Q: What does r2SCAN give for PtNi5 (space group P-6m2) (-0.75% biaxial strain in the (0001) plane) (remark: doubtful: the run may have ended in a false, metastable or unconverged electronic or spin state; without LO-TO splitting)?
A: The ω<sub>max</sub>(Γ) is 266 1/cm.

Q: What does PET-MAD-S 1.6 (machine-learned potential) give for BeSe (beryllium selenide) (space group P4<sub>2</sub>/mnm, #136) (+2% uniaxial deformation along [001]) (remark: without LO-TO splitting)?
A: The ω<sub>max</sub>(Γ) is 555 1/cm.
In the lab, BeSe (F-43m) shows a highest zone-centre phonon of 501 cm⁻¹ (film, Raman scattering).

Task: estimate the MACE-MPA-0 (machine-learned potential) result for MgAlIn2 (space group I-4m2) (+1.5% biaxial strain in the (001) plane) (remark: without LO-TO splitting).
Answer: ω<sub>max</sub>(Γ) 175 1/cm

Task: estimate the MEAM (force field) result for D03 triiron aluminide ((001) plane strained biaxially by +2%) (remark: without LO-TO splitting).
Answer: ω<sub>max</sub>(Γ) 344 1/cm

Task: estimate the PBEsol+SOC result for Ba<sub>2</sub>ZnGe (space group Fm-3m, #225) (remark: without LO-TO splitting).
Answer: ω<sub>max</sub>(Γ) 113 1/cm

Q: What does r2SCAN give for Co<sub>2</sub>RuSi<sub>2</sub> (space group I4/mmm, #139) ((001) biaxial strain, ε<sub>∥</sub> = +2%, ε<sub>⊥</sub> = 0) (remark: without LO-TO splitting)?
A: The ω<sub>max</sub>(Γ) is 511 1/cm.

Task: estimate the PBEsol result for Hf<sub>2</sub>ScN (space group P6<sub>3</sub>/mmc, #194) (+1.2% uniaxial deformation along [11-20]) (remark: without LO-TO splitting).
Answer: ω<sub>max</sub>(Γ) 501 1/cm

Task: estimate the PET-OMAD-S (machine-learned potential) result for CaCuPtSi<sub>2</sub> (space group I-4m2, #119) ((001) plane strained biaxially by -1.2%) (remark: without LO-TO splitting).
Answer: ω<sub>max</sub>(Γ) 415 1/cm